Computed values

Formula, Space group, Case, Functional, V/N [Å³/atom], experiment
CsUO3Br, P21/m, +2% uniaxial strain along [010], PBEsol, 23.8, -
Mg₃MnO₄, #47, -1.6% (010) biaxial strain, PET-OMat-S (machine-learned potential), 9.9, -
B2CO, I-42d, -, HSE06, 6.3, -
Ge6SiO8, F-43m, -, SevenNet-0 (machine-learned potential), 16.5, -
Sn₃Cd₃SSe₅, #156, -, r²SCAN, 32.1, -
In₇GaSe₄S₄, #156, under uniaxial strain of +1.5% in the [0001] direction, HSE06+D3, 28.3, -
PbSn₂Se₃, #71, +2.25% (001) biaxial strain, r²SCAN, 28.8, -
Pb2CdSn2S5, R-3m, +1% biaxial strain in the (0001) plane, r²SCAN, 24.7, -
RuPdAs, #216, -, PET-OMat-S (machine-learned potential), 16.2, -
UBi₂O₆, #164, -, MS0, 13.9, -
Y₄SnSbS₂, #10, -, HSE06, 25.4, -
GaAl5P5As, P3m1, -3.6% biaxial strain in the (0001) plane, HSE06, 19.7, -
CrRhTe, #63, external pressure of 4 GPa, vdW-DF3-opt1, 18.4, -
Zr₄Rh₄SbAs₃, #215, under uniaxial strain of -2.25% in the [001] direction, HSE06, 18.8, -
VHf2TaSi4, Pmmm, at 12 GPa, PBEsol, 14.5, -
HfSb, P213, -, HSE06, 22.0, -
CdPb₄Se₅, #139, -, LDA, 27.0, -
La2SnBr2, R-3m, -, r²SCAN+rVV10, 35.8, -
Nb₄Al₃, #139, -, PBEsol, 17.0, -
Ti₂Ru₂CoCuAl₂, #115, -, PET-OMat-S (machine-learned potential), 13.6, -
monoclinic Ga₂Se₃, -, under uniaxial strain of -1% in the [001] direction, PBEsol, 24.3, unstrained Ga2Se3 (Cc): volume = 24.56 Å³/atom (diffraction)
ZrNb₃Si₂, #42, +1% (010) biaxial strain, SevenNet-l3i5 (machine-learned potential), 17.3, -
Ni₄Al₃, #139, -, r²SCAN, 11.9, -
Ti₂RuSi₂, #127, under uniaxial strain of -2.4% in the [100] direction, PET-OMAD-S (machine-learned potential), 14.2, -
AuCu5, Pmmn, -, r²SCAN, 12.6, -
CoNi3Au2Sn8, Pm, -, PBEsol, 19.3, -
V₁₅Ta, #65, -, PBEsol, 13.3, -
TaMoCo5Pt, P4/mmm, -, MACE-MPA-0 (machine-learned potential), 12.6, -
Sr₄Te₃, #166, -, HSE12, 41.2, -
Cd₂AlIn₃S₈, #166, -, r²SCAN+rVV10, 22.0, -
ScHOSe, #36, -, rev-vdW-DF2, 17.0, -
InGa₆P₃As₄, #160, +3% (0001) biaxial strain, GFN1-xTB (tight binding), 24.5, -